At the PBEsol level, the zincblende cadmium telluride(110) surface (No. 216) (d$_{slab}$ = 20.6 Å) shows an electron affinity of 4.20 eV. Experimentally, CdTe (F-43m) has an electron affinity of 4.28 eV.
According to SevenNet-l3i5 (machine-learned potential), the BiAuO$_{3}$(010) surface (No. 40) (d$_{slab}$ = 13.2 Å) has an E$_{surf}$ of 0.47 J/m^2.
At the PBE level, the (100) surface of RhNiAs (P4/nmm) (7.1 Å film) shows a density of states within about 0.2 eV of the Fermi energy of 0.610 states/eV per atom.
According to PBE+D3(BJ), the Pb$_{Sb}$ defect in trigonal antimony triiodide (-0.5% (0001) epitaxial strain, dopant fraction 1/8) has a ΔE$_{sub}$ of 0.01 eV.
According to PBE, the GaAlB$_{2}$N$_{4}$(010) surface (No. 8) (d$_{slab}$ = 4.2 Å) has an ionisation energy of 5.46 eV.
According to PBE+D3(BJ), PbSnO$_{2}$ (No. 129) (with +1.6% equibiaxial strain applied parallel to (001)) has a calculated widest DOS gap near the Fermi level E$_{F}$ of 0.862 eV and a calculated ε(lowest unoccupied) − ε(highest occupied) of 0.862 eV.
At the r2SCAN level, KBe2BO3F2 (R32) shows an a-axis length of 4.425 angstrom and a unit-cell parameter c of 18.54 angstrom. Experiment gives it a = 4.427, c = 18.744 Å.
According to PBEsol, the hafnium titanate(100) surface (No. 113) (d$_{slab}$ = 9.4 Å) has a calculated VBM–CBM gap of 3.02 eV. In the lab, HfTiO4 (orthorhombic, Pbcn) shows an optical gap of 3.42 eV (nanostructure, nanocrystalline sputtered film, allowed indirect transition, optical transmission).
According to PBE, the Ga$_{3}$P$_{2}$As(100) surface (No. 119) (d$_{slab}$ = 3.9 Å) (remark: doubtful: it includes the strain energy of another functional's geometry) has an E$_{surf}$ of 0.51 J/m^2.
According to LDA, the InLiO(110) surface (No. 123) (d$_{slab}$ = 8.3 Å) has a ⟨d$_{NN}$⟩ of 2.059 angstrom, a distance between the top and bottom atomic planes of the slab of 6.686 angstrom and a shortest nearest-neighbor distance of 1.924 angstrom.
According to PBE, the neutral Mn$_{Se}$ defect in manganese selenide (No. 166) (28-atom supercell) has a calculated ε(lowest unoccupied) − ε(highest occupied) of 0.197 eV and a calculated widest DOS gap near the Fermi level E$_{F}$ of 0.200 eV. Experiment gives undoped MnSe (NaCl type, Fm-3m) a band gap of 2.5 eV.
At the r2SCAN+SOC level, the CuPt-ordered InAlP$_{2}$(11$\bar{2}$0) surface (d$_{slab}$ = 12.1 Å) shows a calculated E$_{g}$^dir of 1.951 eV. Measurements on In0.5Al0.5P (zincblende random alloy, F-43m) find a smallest direct gap of 2.6 eV (film, low-temperature optical absorption).